formula; space group; case; method; remark; result; experiment
Ti4In2CO; P-3m1; -; MACE-MPA-0 (machine-learned potential); -; bulk modulus B0 137 GPa; -
HgZnTe2; P-4m2; -; DFT (PBEsol); -; formation energy -0.3 eV/atom; -
Hg4S2SeTe; Pmmm; -; DFT (PBEsol); doubtful; mean atomic volume 23 Å³/atom; -
PbSiBi2; R3m; -; DFT (PBEsol); -; formation energy 0.4 eV/atom; -
Co3O4; Fd-3m; (001)-plane biaxial strain: +4.5%; DFT (PBE); doubtful; lowest zone-center optical phonon frequency (negative if imaginary) 113.7 cm-1; -
WSnS2Te2; Imm2; (100)-plane biaxial strain: +0.5%; DFT (PBEsol); -; mean atomic volume 28 Å³/atom; -
PbSb2O6-type CaSb2O6; P-31m; -; DFT (PBE); without LO-TO splitting; highest optical phonon frequency at Γ 629 cm-1; -
VO2(R); -; pressurized to 5 GPa; DFT (r2SCAN); -; mean atomic volume 9 Å³/atom; VO2 (P42/mnm) at ambient pressure: volume = 9.77 Å³/atom (diffraction)
Mg4GeSiO8; P3m1; -; DFT (PBEsol); -; effective mass of electrons 0.41 m_0; -
ZnAl; Cm; (001)-plane biaxial strain: -0.5%; DFT (PBE); -; theoretical electronic band gap 0.0 eV; -
MgCd3O4; P3m1; uniaxial strain ∥ [0001]: +1%, transverse dimensions constant; HSE06@PBE; -; theoretical minimum direct energy gap 1.435 eV; -
ZnTe; P6_422; -; DFT (PBEsol); -; mean atomic volume 25 Å³/atom; ZnTe (F-43m): volume = 28.22 Å³/atom (diffraction)
Ag3Ni2In; P-6m2; (0001)-plane biaxial strain: +1%; DFT (PBEsol); -; "average DOS within approximately ±0.2 eV of the Fermi level 0.606 states/eV per atom; average in-plane stress (tensile positive) 1.828 GPa"; -
α-CsCl; Pm-3m; (001)-plane biaxial strain: +1.5%; DFT (PBEsol); -; "crystallographic density Dx 4.048 g/cc; average nearest-neighbor distance 3.553 angstrom; shortest Cl–neighbor distance in the first coordination shell 3.553 angstrom; d_max from Cl to its first coordination shell 3.553 angstrom; strain perpendicular to the (001) plane -0.671 %"; unstrained CsCl (Pm-3m): density = 3983 kg/m³
Sr2HfSnO6; P4/mmm; -; DFT-LDA; -; formation energy -3.2 eV/atom; -
Ba2SrO3; P-3m1; at 1 GPa; GW (G0W0@PBE); -; theoretical electronic band gap 3.8 eV; -
WMoS2Se2; P3m1; (0001)-plane biaxial strain: +0.5%; HSE06@PBE; -; theoretical electronic band gap 1.2 eV; WMoS2Se2 (alloy, P63/mmc): optical gap = 1.74 eV (nanostructure, UV-Vis absorbance)
InGa3Se4; P3m1; -; PBE+D3(BJ); -; formation energy -0.5 eV/atom; -
ZnIn6GeN8; P3m1; -; SevenNet-0 (machine-learned potential); without LO-TO splitting; highest optical phonon frequency at Γ 581 cm-1; -
BC2N; Pmm2; uniaxially strained by +4.5% along [010]; HSE06@PBE; -; theoretical minimum direct energy gap 2.486 eV; -
Ru4BiP; P4mm; -; PET-OMat-S (machine-learned potential); -; "polycrystalline shear modulus in the Voigt-Reuss-Hill approximation 36.61 GPa; Young's modulus E in the Hill approximation 101.4 GPa; C11 189.9 GPa; C12 124.4 GPa; C13 131.3 GPa; C33 171.0 GPa"; -
L12 Pd3Au; Pm-3m; -; MACE-MPA-0 (machine-learned potential); -; mean atomic volume 16 Å³/atom; -
K2PtH6; Fm-3m; -; PET-OMat-S (machine-learned potential); -; formation energy -0.4 eV/atom; -
HfSn3O8; C222; -2.25% biaxial strain in the (001) plane, other dimensions held; PBE0@PBE; -; theoretical electronic band gap 5.4 eV; -
In2GaN3; I4/mmm; -; DFT (PBEsol); -; "crystallographic density Dx 8.103 g/cc; average nearest-neighbor distance 2.172 angstrom; cell parameter a 3.216 angstrom; cell length c 13.53 angstrom; average of the 6 shortest interatomic distances from the In site 2.286 angstrom"; -
Co2Te2O9; Fdd2; -; PBE+U; -; largest atomic spin magnetic moment 0.890 Bohr magnetons; -
FeCo2; P-6m2; -; DFT (PBEsol); doubtful: the run may have ended in a false, metastable or unconverged electronic or spin state; mean atomic volume 10 Å³/atom; -
NiCuSe2S2; P2/m; uniaxially strained by +1.5% along [001]; DFT (PBEsol); -; mean atomic volume 17 Å³/atom; -
wurtzite GaSb; P63mc; +1% biaxial strain in the (0001) plane, other dimensions held; DFT (PBEsol); -; "total energy per atom referenced to zero strain 1.974 meV atom⁻¹; average in-plane stress (tensile positive) 1.188 GPa"; -
TaTi2VSi4; Pmm2; pressurized to 12 GPa; DFT (PBEsol); -; average DOS within approximately ±0.2 eV of the Fermi level 0.558 states/eV per atom; -
Eu2Cu2RuP4; Ibam; -; PBE+U; -; "cell parameter a 9.410 angstrom; length of lattice vector b 11.86 angstrom; cell length c 5.830 angstrom"; -
MnCo2Pd5; Pm; -; MACE-MPA-0 (machine-learned potential); -; bulk modulus B0 154 GPa; -